First-principles data

Crystal	Space group	System	Functional	Remark	Volume [Å³ per atom]	expt.
trigonal BaCdCu₂P₂	P-3m1	-	DFT (PBEsol)	-	19	-
orthorhombic MgBe₃S₃Se	Pmm2	-	DFT (r2SCAN)	-	17	-
Sn4GeSe5	I4	-	DFT (PBEsol)	-	26	-
monoclinic C₅H₄O₃	P2₁/c	at 8 GPa	r²SCAN+D3(BJ)	doubtful: the cell isn't fully relaxed	7	C5H4O3 (P21/c) at ambient pressure: volume 9.97 Å³/atom (120 K, diffraction)